Q: What does GGA-PBEsol give for cubic Mn2CoCd (space group No. 216) (remark: not the ground state)?
A: The volume is 13.5 Å³ per atom.

Q: What does DFT-LDA give for monoclinic MoTlOCl4 (space group No. 5)?
A: The net moment is 0.14 μB per atom.

Task: estimate the PET-OMAD-S+D3(BJ) (machine-learned potential) result for triclinic ordered CuAl0.25Ga0.75Te2 (space group No. 1).
Answer: lowest optical phonon at the zone centre (negative if imaginary) 30.41 cm⁻¹

Q: What does PET-OMat-S (machine-learned potential) give for tetragonal ZnMnGe (space group No. 129) (remark: not the ground state)?
A: The lowest optical phonon at the zone centre (negative if imaginary) is 92.39 cm⁻¹.

Q: What does GGA-PBEsol give for tetragonal Ti2Ir3Ni2Al3 (space group No. 99)?
A: The energy of formation is -0.79 eV per atom.

Task: estimate the GGA-PBEsol result for orthorhombic TiTaO4 (space group No. 30).
Answer: net moment 0.16 μB per atom

Q: What does DSH give for rhombohedral Cs2Rb2KCuSb2 (space group No. 166) (+2% biaxial strain in the (10-10) plane)?
A: The theoretical smallest direct gap is 1.606 eV.

Q: What does GGA-PBEsol give for rhombohedral LiFeO3 (space group No. 148)?
A: The volume is 9.2 Å³ per atom.

Q: What does HSE06 hybrid DFT give for B5P2AsSb2 (space group C2)?
A: The theoretical band gap is 1.68 eV.

Task: estimate the GGA-PBEsol result for weberite-type La3NbO7 (space group No. 62).
Answer: bulk modulus 112 GPa

Task: estimate the HSE06 hybrid DFT result for tetragonal TiCrIr6 (space group No. 123).
Answer: theoretical band gap 0.00 eV

Q: What does LC-ωPBE give for monoclinic C8H20AsLiO4 (space group No. 15)?
A: The largest spin moment on one atom is 0.751 μB.

Task: estimate the r2SCAN meta-GGA result for tetragonal Hf3Fe2Ni (space group No. 139).
Answer: volume 15.4 Å³ per atom

Task: estimate the MACE-MPA-0 (machine-learned potential) result for AuMnS2 (space group C2/c).
Answer: bulk modulus 29 GPa

Q: What does HSE12s give for cubic HfPt3 (space group No. 221) (on the lattice of CrPt3)?
A: The density of states within about 0.2 eV of the Fermi level is 0.047 states/eV per atom, the shear modulus (Hill average) is 165.0 GPa, the Young's modulus (Hill average) is 429.0 GPa, the elastic constant C11 is 522.2 GPa, the elastic constant C12 is 275.9 GPa and the elastic constant C44 is 200.7 GPa.

Q: What does DD-RSH-CAM give for monoclinic C5H4N2O2 (space group No. 11) (-3% uniaxial strain along [010], other dimensions held)?
A: The theoretical band gap is 6.45 eV.

Q: What does r2SCAN meta-GGA give for SrPdP2O6 (space group R3) (remark: doubtful)?
A: The hole mass (harmonic mean over directions) is 4.504 m_e.

Task: estimate the DFT-LDA result for Ca2Li2STeF2 (space group P4mm).
Answer: bulk modulus 58 GPa

Q: What does HSE06+D3(BJ) give for tetragonal MnFeSe2 (space group No. 115) (-1.5% uniaxial strain along [001])?
A: The density of states within about 0.2 eV of the Fermi level is 0.238 states/eV per atom, the spin polarisation near the Fermi level is 83.63 % and the largest spin moment on one atom is 3.972 μB.

Task: estimate the r2SCAN+rVV10 result for C34H42N6NiS4 (space group P-1) (at 3 GPa).
Answer: volume 8.4 Å³ per atom
When C34H42N6NiS4 (P-1) at ambient pressure is measured, the volume is 10.96 Å³/atom (296 K, diffraction).

Q: What does SevenNet-0 (machine-learned potential) give for trigonal Ti2CrRuN4 (space group No. 156)?
A: The lowest optical phonon at the zone centre (negative if imaginary) is 12.07 cm⁻¹.

Task: estimate the r2SCAN50 result for Pb6SSe4Te (space group P3m1) (+2.4% biaxial strain in the (0001) plane).
Answer: theoretical smallest direct gap 2.652 eV

Q: What does r2SCAN meta-GGA give for La3TiAl2O9 (space group P-3m1) (at 3 GPa)?
A: The lattice constant a is 5.390 Å, the lattice constant c is 6.655 Å, the density is 6.571 g/cm³, the mean distance to the nearest neighbour is 2.045 Å, the shortest distance from O to its first shell of neighbours is 1.869 Å and the longest distance from O to its first shell of neighbours is 1.977 Å.

Task: estimate the r2SCAN meta-GGA result for hexagonal BaCo2Si (space group No. 194) (-3.6% biaxial strain in the (0001) plane) (remark: doubtful).
Answer: orbital moment of the most magnetic element 0.047 μB, energy relative to the unstrained cell 50.77 meV/atom and mean in-plane stress, positive in tension -11.14 GPa